According to DFT (r2SCAN), Cu2ScAlSe4 (I-42m) ((001)-plane biaxial strain: +1.5%) has a length of lattice vector a of 5.847 Å, a cell length c of 10.78 Å, a ρ of 4.642 g/cm³, an average nearest-neighbor distance of 2.437 Å, a min. Sc–1NN distance of 2.598 Å and a maximum first-shell bond length around scandium of 2.598 Å.

According to r²SCAN+D3(BJ), NbGeSe (P4/nmm) (remark: doubtful: the cells may differ in a second way, such as a distortion that only some of them made, so their differences needn't come from the stated change) has a length of lattice vector a of 3.590 Å, a cell length c of 8.176 Å, a ρ of 7.705 g/cm³, an average nearest-neighbor distance of 2.662 Å and an average distance d_avg from Ge to the 8 nearest atoms of 2.619 Å.

At the DFT (r2SCAN) level, SnGeSSe (R3m) shows a length of lattice vector a of 3.981 Å, a cell length c of 21.55 Å, a ρ of 5.093 g/cm³, an average nearest-neighbor distance of 2.675 Å, a min. Ge–1NN distance of 2.654 Å and a maximum first-shell bond length around germanium of 3.077 Å.

At the DFT (PBEsol) level, SrMg2As2 (P-3m1) (uniaxially strained by +3% along [0001]) shows a length of lattice vector a of 4.375 Å, a cell length c of 7.563 Å, a ρ of 3.789 g/cm³, an average nearest-neighbor distance of 2.771 Å, a min. As–1NN distance of 2.662 Å and a maximum first-shell bond length around arsenic of 2.766 Å.

At the hybrid DFT (HSE06) level, AgGa3As2Se2 (P-4m2) shows a length of lattice vector a of 4.008 Å, a cell length c of 12.00 Å, a ρ of 5.385 g/cm³, an average nearest-neighbor distance of 2.478 Å, a min. Se–1NN distance of 2.454 Å and a maximum first-shell bond length around selenium of 2.660 Å.

According to r²SCAN+D3(BJ), BiSbAlS4Br (Cm) ((001)-plane biaxial strain: -0.8%) has a length of lattice vector a of 11.96 Å, a cell length b of 3.697 Å, a cell length c of 9.466 Å, a ρ of 5.045 g/cm³, an average nearest-neighbor distance of 2.541 Å and a min. Al–1NN distance of 2.381 Å.

At the hybrid DFT (HSE06) level, BaBiSe3 (C2/m) shows a length of lattice vector a of 16.00 Å, a cell length b of 5.783 Å, a cell length c of 8.094 Å, a ρ of 5.512 g/cm³, an average nearest-neighbor distance of 2.768 Å and an angle β between the conventional lattice vectors a and c of 110.3 deg.

According to DFT (r2SCAN), BSb (P4_2/mnm) has a length of lattice vector a of 6.416 Å, a cell length c of 3.703 Å, a ρ of 5.776 g/cm³ and an average nearest-neighbor distance of 2.252 Å.

According to DFT (PBEsol), Ga3AlN2P2 (P3m1) has a length of lattice vector a of 3.501 Å, a cell length c of 11.66 Å, a ρ of 4.375 g/cm³, an average nearest-neighbor distance of 2.049 Å, a min. P–1NN distance of 2.256 Å and a maximum first-shell bond length around phosphorus of 2.351 Å.

According to DFT (r2SCAN), SrCa4CdSe6 (C2/m) ((010)-plane biaxial strain: -3.6%) has a length of lattice vector a of 7.008 Å, a cell length b of 13.06 Å, a cell length c of 7.004 Å, a ρ of 4.569 g/cm³, an average nearest-neighbor distance of 2.826 Å and a min. Se–1NN distance of 2.702 Å.

According to DFT (r2SCAN), MgO (Fm-3m) (+0.5% uniaxial strain along [111]) has a length of lattice vector a of 4.200 Å, a ρ of 3.614 g/cm³, an average nearest-neighbor distance of 2.100 Å, a min. Mg–1NN distance of 2.100 Å, a maximum first-shell bond length around magnesium of 2.100 Å and a mean ε_trans of -0.071 %. When unstrained MgO (Fm-3m) is measured, a = 4.21 Å (powder, X-ray diffraction). When unstrained MgO (periclase, Fm-3m) is measured, the density is 3.6 g/cm³ (specific gravity).

At the DFT (r2SCAN) level, BaSr3Co2Pd2N2 (Fmmm) (+1% biaxial strain in the (010) plane) shows a length of lattice vector a of 7.045 Å, a cell length b of 10.74 Å, a cell length c of 11.18 Å, a ρ of 5.958 g/cm³, an average nearest-neighbor distance of 2.444 Å and a min. Ba–1NN distance of 2.852 Å.

At the DFT (r2SCAN) level, V3Cu (Cmmm) shows a length of lattice vector a of 3.086 Å, a cell length b of 3.908 Å, a cell length c of 8.499 Å, a ρ of 7.011 g/cm³ and an average nearest-neighbor distance of 2.490 Å.

According to DFT (r2SCAN), Cs2PdH4 (P42/mnm) (+2.4% uniaxial strain along [001]) has a length of lattice vector a of 6.162 Å, a cell length c of 9.137 Å, a ρ of 3.602 g/cm³, an average nearest-neighbor distance of 2.076 Å, a min. H–1NN distance of 1.648 Å and a maximum first-shell bond length around hydrogen of 1.650 Å.

According to hybrid DFT (HSE06), SiO2 (Ima2) has a length of lattice vector a of 9.798 Å, a cell length b of 8.627 Å, a cell length c of 5.150 Å, a ρ of 1.834 g/cm³ and an average nearest-neighbor distance of 1.606 Å. Measurements on SiO2 (amorphous, fused quartz) find a density of 2200 kg/m³ (298 K).

At the hybrid DFT (HSE06) level, Na2CuAs (Cmcm) shows a length of lattice vector a of 8.837 Å, a cell length b of 7.194 Å, a cell length c of 5.327 Å, a ρ of 3.617 g/cm³, an average nearest-neighbor distance of 2.677 Å and an average distance d_avg from Na to the 15 nearest atoms of 3.322 Å.